DFT results

δ-AuSn [P63/mmc]; DFT-LDA; volume: 21.9 Å³/atom [expt.: volume 22.35 Å³/atom (diffraction)]
CdCl2-type MnCl2; rev-vdW-DF2 (remark: in its own antiferromagnetic order); net spin moment: 0.00 μB per atom
Ba5B3O9F [Pnma]; revPBE; formation energy per atom: -2.77 eV atom⁻¹
strontium cadmium antimonide SrCd2Sb2 [P-3m1], after r2SCAN+rVV10 structural relaxation; CAM-B3LYP; calculated band gap: 2.71 eV
lanthanum iron antimonide LaFe4Sb12 [Im-3]; revPBE; formation energy per atom: -0.19 eV atom⁻¹
FeLa4Sb2Se10 [Pbcm]; HSE06 hybrid DFT; calculated band gap: 1.84 eV
rhombohedral Sm; revPBE (remark: 4f moments left out); spin moment per Sm atom: 0.00 μB [expt.: ordered moment 0.1 μB (rhombohedral, for Sm)]
ferroelectric NaNO2; vdW-DF3-opt2; single-crystal elastic constant C33: 71.0 GPa; single-crystal elastic constant C44: 13.9 GPa; single-crystal elastic constant C66: 9.2 GPa